{"compound": "cinnabar (mercury sulfide)", "system": "biaxially strained by -3% in the (10-10) plane", "observed": "unstrained HgS (trigonal, P3121): electron mobility = 45 cm²/(V s) (300 K, Hall mobility)", "method": "PBEsol on HSE06 bands + SOC", "μn (directional avg., T = 300 K) [cm²/Vs]": 51.50, "directionally averaged electron mobility in the plane of the applied strain at T = 300 K [cm²/Vs]": 56.07, "mobility of electrons along the normal to the strained plane at T = 300 K [cm²/Vs]": 42.34, "hole mobility μh at 300 K (averaged over directions) [cm²/Vs]": 18.89, "average hole mobility in the strained plane at 300 K [cm²/Vs]": 21.60, "300 K hole mobility in the direction normal to the strained plane [cm²/Vs]": 13.47}
{"compound": "Ga2B2AsP3", "space_group": "Pm", "method": "r²SCAN-L", "me* [m0]": 0.48}
{"compound": "ordered Zn0.4Cd0.6Te", "space_group": "I-4m2", "method": "DFT (PBEsol)", "harmonic average of the effective mass of holes over crystal directions [m0]": 0.155, "Voigt–Reuss–Hill shear modulus [GPa]": 17.14, "Young's modulus (Voigt–Reuss–Hill average) [GPa]": 45.57, "c11 [GPa]": 71.53, "c12 [GPa]": 24.17}
{"compound": "Ga4TiO8", "space_group": "C2/m", "method": "hybrid DFT (HSE06)", "unit-cell edge length a [Å]": 12.25, "b-axis lattice constant [Å]": 3.022, "unit cell dimension c [Å]": 9.484, "calculated density [g/cm3]": 5.209, "⟨dNN⟩ [Å]": 1.870, "lattice parameter β (conventional cell) [deg]": 124.4}
{"compound": "GeTeH2", "space_group": "Cm", "method": "r²SCAN+rVV10", "remark": "doubtful: two programs disagree under rev-vdW-DF2", "unit cell dimension c [Å]": 7.836}
{"compound": "ordered BaSr0.5Ca3.5Mg", "space_group": "I4mm", "method": "DFT (PBEsol)", "density of states N(E) averaged over approximately EF ± 0.4 eV [states/eV per atom]": 1.267, "Voigt–Reuss–Hill shear modulus [GPa]": 8.41, "Young's modulus (Voigt–Reuss–Hill average) [GPa]": 21.57, "maximum zone-centre vibrational frequency of the computational cell [cm^-1]": 190.4, "formation energy referenced to the P4/mmm phases of BaCa4Mg and BaSr4Mg [meV/atom]": 4.125, "polycrystalline Poisson's ratio ν (Hill average)": 0.282}
{"compound": "Hf2N2Se", "space_group": "P63/mmc", "method": "LMBJ", "me* [m0]": 0.45}
{"compound": "Sr2MgS3", "space_group": "P-3m1", "method": "DFT (LDA)", "harmonic average of the effective mass of holes over crystal directions [m0]": 0.484}
{"compound": "RbFeIrAs2", "space_group": "I-4m2", "method": "PET-OMat-S (machine-learned potential)", "volume per atom [Å^3/atom]": 22.3}
{"compound": "FeB-type TiSi", "space_group": "Pnma", "observed": "a = 6.55, b = 3.64, c = 4.99 Å (published cell of synthetic TiSi, on the paper's own axes), density = 4.21 g/cm³ (X-ray)", "method": "DFT (r2SCAN)", "unit-cell edge length a [Å]": 6.504, "b-axis lattice constant [Å]": 3.635, "unit cell dimension c [Å]": 4.987, "calculated density [g/cm3]": 4.279, "⟨dNN⟩ [Å]": 2.476}
{"compound": "AlB4N4P", "space_group": "R3m", "method": "DFT (PBEsol)", "density of states N(E) averaged over approximately EF ± 0.2 eV [states/eV per atom]": 0.051}
{"compound": "ordered Zr0.5Ti0.5S2", "space_group": "P2/m", "method": "r²SCAN+D3(BJ)", "unit-cell edge length a [Å]": 5.761, "b-axis lattice constant [Å]": 3.543, "unit cell dimension c [Å]": 6.141, "calculated density [g/cm3]": 3.542, "⟨dNN⟩ [Å]": 2.457, "mean S–neighbor distance (3 nearest neighbors) [Å]": 2.492}